Simulation summary

| Crystal | Symmetry | System | Method | Result | expt. |
|---|---|---|---|---|---|
| Ga2PSb | No. 115 | - | PBE0 | computed energy gap 1.57 eV | - |
| hafnium(IV) oxide | No. 137 | +3% uniaxial strain along [100], other dimensions held | HSE06@PBE | computed Eg^dir 6.411 eV | unstrained HfO2 (monoclinic, P21/c): smallest direct gap = 5.61 eV (powder, 300 K, diffuse reflectance) |